Calculated properties

r²SCAN run on tetragonal Pt8Pd(110) surface (space group I4/mmm), film thickness 17.6 Å finished: WF = 5.70 eV
MACE-MPA-0 (machine-learned potential) run on La2Ni2GeSi (space group P-6m2) finished: compression modulus = 76 GPa
HSE run on TiPtSi2 (space group Pmn21), (100) surface, 4.0 Å film (remark: doubtful) finished: WF = 4.68 eV
MACE-MPA-0+D3(BJ) (machine-learned potential) run on Rb2Na2ThO4 (space group C2/m), neutral O vacancy (3-fold site), 27-atom cell, from the pure elements finished: formation enthalpy = 5.50 eV
DFT-LDA run on SnGeSeTe (space group R3m), (010) surface, 8.3 Å film finished: CBM depth below vacuum = 4.33 eV
N12-SX run on ZrSe2 (space group R-3m), sheet, 4 layers finished: theoretical bandgap energy = 1.05 eV [observed: ZrSe2 (P-3m1): band gap = 1.1 eV (film, doped, 1 layer, 300 K, ARPES)]
SevenNet-l3i5 (machine-learned potential) run on Ti6In2O (space group Fm-3m), (111) surface, 4.8 Å film finished: specific surface energy = 1.37 J/m^2
rev-vdW-DF2 run on rhombohedral ordered GeSe0.5Te0.5 (space group R3m), 2D form, N = 2 layers finished: average nearest-neighbour interatomic distance = 2.687 Å, thickness t measured between outermost atomic centres = 13.48 Å, average interlayer distance d = 8.167 Å